Calculated properties

* monoclinic SnPb5S2Te4 (Cm): DFT (r2SCAN) (remark: without LO-TO splitting) highest zone-center phonon frequency 195 cm-1
* triclinic Ba3As2P4N8O6 (P-1), +2.4% [001] uniaxial strain: DFT (PBEsol) theoretical smallest direct gap 3.541 eV
* orthorhombic RbKAuAs (Amm2): OFR2 energy relative to the P21/m structure 4.34 meV/atom
* tetragonal Hg4SSeTe2 (I-42m), +2.4% strain along [110], no Poisson relaxation: optB88-vdW energy relative to the unstrained cell 3.870 meV/atom, uniaxial stress, positive in tension 1.593 GPa
* hexagonal Au2Zn4GeSi (P-6m2): SOGGA volume 16.5 Å³/atom
* orthorhombic MgCd3Se2Te2 (Amm2): DFT (PBEsol) mean electron effective mass 0.08 m_e
* cubic CdRuNiPb (F-43m): DFT (PBEsol) density of states within about 0.2 eV of the Fermi level 0.658 states/eV per atom, mean Fermi velocity 4.024 10⁵ m/s, shear modulus (Hill average) 28.07 GPa, Young's modulus (Hill average) 79.12 GPa, elastic constant C11 155.5 GPa, elastic constant C12 140.9 GPa
* orthorhombic Ta4Nb4CoRu (Cmmm): DFT (r2SCAN) mean distance from Co to its 8 nearest neighbours 2.746 Å
* orthorhombic Cu3Au3As2 (Fmmm): DFT (LDA) (remark: doubtful: it includes the strain energy of another functional's geometry) formation energy 0.66 eV/atom
* rhombohedral Cd5SeTe4 (R3m), biaxially strained by -3% in the (0001) plane: DFT (r2SCAN) lowest optical phonon at the zone centre (negative if imaginary) 19.92 cm⁻¹
* orthorhombic ScPb (Cmcm): DFT (r2SCAN) density 8.319 g/cm³, mean distance to the nearest neighbour 2.981 Å, lattice constant a 4.260 Å, lattice constant b 11.11 Å, lattice constant c 4.255 Å, mean distance from the Pb site to its 9 nearest neighbours 3.126 Å
* wurtzite zinc oxide, [1-100], [11-20] shear strain component = +3%: hybrid DFT (HSE06) (remark: without LO-TO splitting) highest zone-center phonon frequency 549 cm-1; vs lab value: unstrained ZnO (P63mc): highest zone-centre phonon 551.7 cm⁻¹ (single crystal, 10 K, inelastic neutron scattering)
* cubic Ba2LuPO6 (Fm-3m): TASK (remark: doubtful) hole mass (harmonic mean over directions) 1.915 m_e
* trigonal tantalum hemicarbide (P-31m): SOGGA11 density of states within about 0.2 eV of the Fermi level 0.353 states/eV per atom
* orthorhombic CrIrTe (Cmcm), [010], [001] shear strain component = +3.6%: DFT (PBEsol) density of states within about 0.2 eV of the Fermi level 0.404 states/eV per atom
* triclinic TaNb2Ru3Ni3Cu3 (P-1): DFT (r2SCAN) density of states within about 0.4 eV of the Fermi level 0.367 states/eV per atom, highest zone-centre vibration of the computed cell 259.9 cm⁻¹, energy of mixing from NbRuNiCu and TaRuNiCu in the Pmmm structure 0.086 meV/atom
* tetragonal beryllium oxide (P42/mnm), -1% [110] uniaxial strain: PET-MAD-S 1.6 (machine-learned potential) volume 7.1 Å³/atom; vs lab value: unstrained BeO (P42/mnm): volume 6.97 Å³/atom (diffraction)
* hexagonal Mg5In (P-62m): DFT (r2SCAN) density 2.910 g/cm³, mean distance to the nearest neighbour 3.155 Å, lattice constant a 5.504 Å, lattice constant c 5.140 Å, mean distance from the Mg site to its 12 nearest neighbours 3.168 Å
* orthorhombic TiNb2Mo3 (Cmm2), biaxially strained by +2.4% in the (100) plane: DFT (r2SCAN) lattice constant a 3.135 Å, lattice constant b 4.650 Å, lattice constant c 13.99 Å, density 8.492 g/cm³, mean distance to the nearest neighbour 2.739 Å, shortest distance from Mo to its first shell of neighbours 2.699 Å
* monoclinic Cu2BeSiS3Se (Cm): DFT (r2SCAN) static dielectric constant 8.9
* orthorhombic cadmium metatantalate (Imm2), lattice fixed to that of ZnTa2O6: DD-RSH-CAM theoretical band gap 5.41 eV
* rhombohedral Hg3S2Se (R3m): SevenNet-0 (machine-learned potential) volume 28.3 Å³/atom
* cubic strontium lutetium oxide (Fd-3m): r²SCAN+D4 mean electronic relative permittivity 3.603, long-wavelength refractive index (mean over directions) 1.898, birefringence (extraordinary less ordinary index) 0.000
* rhombohedral Y6WO12 (R-3), +2.4% [0001] uniaxial strain: PET-MAD-S 1.6 (machine-learned potential) volume 13.7 Å³/atom; vs lab value: unstrained Y6WO12 (R-3): volume 13.48 Å³/atom (diffraction)